First-principles data

crystal & symmetry & theory & remark & result & measured \\
\hline
Hf3As2S3 & P-62m & MACE-MPA-0 (machine-learned potential) & - & VRH shear modulus G 32.75 GPa; Hill Young's modulus E$_{H}$ 87.36 GPa; C$_{11}$ 185.4 GPa; C$_{12}$ 82.34 GPa; C$_{13}$ 37.44 GPa; C$_{33}$ 129.8 GPa & - \\
SnGeC$_{2}$ & R3m & GGA-PBE & - & VRH shear modulus G 104.8 GPa; Hill Young's modulus E$_{H}$ 251.7 GPa; C$_{11}$ 292.2 GPa; C$_{12}$ 69.27 GPa; C$_{13}$ 51.38 GPa; C$_{33}$ 336.4 GPa & - \\
AlIn5As6 & Cm & GGA-PBEsol & doubtful & VRH shear modulus G 24.16 GPa; Hill Young's modulus E$_{H}$ 63.50 GPa; ν$_{H}$ 0.314; Vickers hardness (empirical model) 3.648 GPa; longitudinal wave speed c$_{L}$ in a polycrystal 4.087 km/s; v$_{t}$ (polycrystal) 2.127 km/s & - \\
L12 PdAu3 & Pm-3m & PET-OMAD-S (machine-learned potential) & - & VRH shear modulus G 33.49 GPa; Hill Young's modulus E$_{H}$ 94.32 GPa; ΔH$_{mix}$ from the Fm$\bar{3}$m end members Pd and Au -79.92 meV atom⁻¹; ν$_{H}$ 0.408; longitudinal wave speed c$_{L}$ in a polycrystal 3.485 km/s; v$_{t}$ (polycrystal) 1.372 km/s & - \\
SnGeO$_{4}$ & Cmmm & LDA & - & VRH shear modulus G 113.9 GPa; Hill Young's modulus E$_{H}$ 291.1 GPa & - \\
HfTiAs2Br2 & Pm & MACE-MPA-0+D3(BJ) (machine-learned potential) & - & VRH shear modulus G 18.34 GPa; Hill Young's modulus E$_{H}$ 45.87 GPa; ν$_{H}$ 0.250 & - \\
Bi3SbSe3Te3 & Pm & PET-MAD-S 1.6+D3(BJ) (machine-learned potential) & - & VRH shear modulus G 17.34 GPa; Hill Young's modulus E$_{H}$ 44.11 GPa; ν$_{H}$ 0.272 & - \\
PdPtHgTe$_{3}$ & C2/m & PET-OMat-S (machine-learned potential) & - & VRH shear modulus G 18.42 GPa; Hill Young's modulus E$_{H}$ 49.22 GPa; maximum zone-centre vibrational frequency of the computational cell 200.8 1/cm; mixing enthalpy with respect to P$\bar{3}$m1 Pt$_{2}$HgTe$_{3}$ and P$\bar{3}$m1 Pd$_{2}$HgTe$_{3}$ 0.153 meV atom⁻¹; ν$_{H}$ 0.336; longitudinal wave speed c$_{L}$ in a polycrystal 2.787 km/s & - \\
FePd$_{2}$Co$_{3}$Ni$_{3}$ & P31m & EAM (force field) & - & VRH shear modulus G 54.84 GPa; Hill Young's modulus E$_{H}$ 147.4 GPa; maximum zone-centre vibrational frequency of the computational cell 264.4 1/cm; mixing enthalpy with respect to P3m1 FeCoNi and P3m1 PdCoNi -13.83 meV atom⁻¹ & - \\
AgPt & P4/mmm & GGA-PBEsol & - & VRH shear modulus G 50.74 GPa; Hill Young's modulus E$_{H}$ 139.8 GPa; ν$_{H}$ 0.378; longitudinal wave speed c$_{L}$ in a polycrystal 4.018 km/s; v$_{t}$ (polycrystal) 1.780 km/s; Debye characteristic temperature from elastic data 238.8 K & - \\
CsK$_{3}$Ag$_{2}$Bi$_{2}$ & Pm & SevenNet-0 (machine-learned potential) & - & VRH shear modulus G 5.77 GPa; Hill Young's modulus E$_{H}$ 15.04 GPa; maximum zone-centre vibrational frequency of the computational cell 167.4 1/cm; mixing enthalpy with respect to Cmcm K$_{2}$AgBi and Cmcm Cs$_{2}$AgBi 9.055 meV atom⁻¹; ν$_{H}$ 0.303; longitudinal wave speed c$_{L}$ in a polycrystal 2.088 km/s & - \\
ScInAlGaO6 & R3 & MACE-MPA-0 (machine-learned potential) & - & VRH shear modulus G 81.43 GPa; Hill Young's modulus E$_{H}$ 210.1 GPa; C$_{11}$ 322.4 GPa; C$_{12}$ 150.1 GPa; C$_{13}$ 91.23 GPa; C$_{33}$ 231.6 GPa & - \\
ZrTa7C8 & P2/m & MACE-MPA-0 (machine-learned potential) & - & VRH shear modulus G 216.9 GPa; Hill Young's modulus E$_{H}$ 544.3 GPa; ν$_{H}$ 0.255 & - \\
Cd2Sn2AsP3 & C2 & GGA-PBE & - & VRH shear modulus G 27.02 GPa; Hill Young's modulus E$_{H}$ 69.51 GPa; maximum zone-centre vibrational frequency of the computational cell 317.4 1/cm; mixing enthalpy with respect to I$\bar{4}$2d CdSnAs$_{2}$ and I$\bar{4}$2d CdSnP$_{2}$ 2.778 meV atom⁻¹; ν$_{H}$ 0.286; longitudinal wave speed c$_{L}$ in a polycrystal 4.311 km/s & - \\
TiGe$_{2}$O$_{6}$ & C2 & rigid-ion Morse (force field) & - & VRH shear modulus G 19.22 GPa; Hill Young's modulus E$_{H}$ 25.79 GPa; maximum zone-centre vibrational frequency of the computational cell 1036 1/cm; mixing enthalpy with respect to P3221 GeO$_{2}$ and P3221 TiO$_{2}$ 1.124 meV atom⁻¹; ν$_{H}$ -0.329; longitudinal wave speed c$_{L}$ in a polycrystal 3.190 km/s & - \\
Ga$_{2}$AlInO$_{6}$ & R3 & SevenNet-l3i5 (machine-learned potential) & - & VRH shear modulus G 84.52 GPa; Hill Young's modulus E$_{H}$ 220.3 GPa; maximum zone-centre vibrational frequency of the computational cell 656.3 1/cm; mixing enthalpy with respect to R32 GaAlO$_{3}$ and R32 GaInO$_{3}$ 7.968 meV atom⁻¹ & - \\
HgTe & F-43m & LDA & doubtful & VRH shear modulus G 13.07 GPa; Hill Young's modulus E$_{H}$ 35.84 GPa; C$_{11}$ 55.90 GPa; C$_{12}$ 41.82 GPa; C$_{44}$ 19.75 GPa; ν$_{H}$ 0.372 & shear modulus = 14.7 GPa, Young's modulus = 39.4 GPa (290 K, Hill average from single-crystal stiffnesses), C11 = 54.8 GPa (zincblende, 290 K), C12 = 36.6 GPa (zinc blende, 300 K), C44 = 21.1 GPa (single crystal), Poisson's ratio = 0.35 (290 K, Hill average from single-crystal stiffnesses) \\
Ge$_{3}$N$_{4}$ & I$\bar{4}$3d & r²SCAN & - & VRH shear modulus G 112.0 GPa; Hill Young's modulus E$_{H}$ 284.5 GPa; C$_{11}$ 291.4 GPa; C$_{12}$ 163.9 GPa; C$_{44}$ 163.2 GPa; ν$_{H}$ 0.270 & Ge3N4 (Fd-3m): shear modulus = 188 GPa (laser ultrasonics) \\
Cd2Zn2Te3Se & R3m & MACE-MPA-0+D3(BJ) (machine-learned potential) & - & VRH shear modulus G 14.66 GPa; Hill Young's modulus E$_{H}$ 39.67 GPa; C$_{11}$ 68.80 GPa; C$_{12}$ 34.91 GPa; C$_{13}$ 29.14 GPa; C$_{33}$ 82.47 GPa & - \\
InGa$_{3}$As$_{3}$Sb & Cm & MACE-MPA-0 (machine-learned potential) & - & VRH shear modulus G 24.87 GPa; Hill Young's modulus E$_{H}$ 64.13 GPa; ν$_{H}$ 0.289; Vickers hardness (empirical model) 3.755 GPa; longitudinal wave speed c$_{L}$ in a polycrystal 4.016 km/s; v$_{t}$ (polycrystal) 2.186 km/s & - \\
ZrTi$_{2}$N$_{3}$ & Immm & PET-OMAD-S (machine-learned potential) & - & VRH shear modulus G 140.0 GPa; Hill Young's modulus E$_{H}$ 355.6 GPa; ν$_{H}$ 0.270; longitudinal wave speed c$_{L}$ in a polycrystal 8.451 km/s; v$_{t}$ (polycrystal) 4.744 km/s; Debye characteristic temperature from elastic data 725.0 K & - \\
Rb2Sn4Cl5Br5 & Cm & GGA-PBEsol & - & VRH shear modulus G 10.47 GPa; Hill Young's modulus E$_{H}$ 26.35 GPa; maximum zone-centre vibrational frequency of the computational cell 220.4 1/cm; ν$_{H}$ 0.258; longitudinal wave speed c$_{L}$ in a polycrystal 2.718 km/s; v$_{t}$ (polycrystal) 1.553 km/s & - \\
TaNbP$_{2}$O$_{10}$ & P4mm & MACE-MPA-0 (machine-learned potential) & - & VRH shear modulus G 59.59 GPa; Hill Young's modulus E$_{H}$ 149.5 GPa; maximum zone-centre vibrational frequency of the computational cell 1111 1/cm; mixing enthalpy with respect to P4/nmm TaPO$_{5}$ and P4/nmm NbPO$_{5}$ 2.645 meV atom⁻¹; ν$_{H}$ 0.254; longitudinal wave speed c$_{L}$ in a polycrystal 6.202 km/s & - \\
Zr$_{4}$CN$_{3}$ & C2/m & GGA-PBEsol & - & VRH shear modulus G 155.2 GPa; Hill Young's modulus E$_{H}$ 386.7 GPa; ν$_{H}$ 0.246 & - \\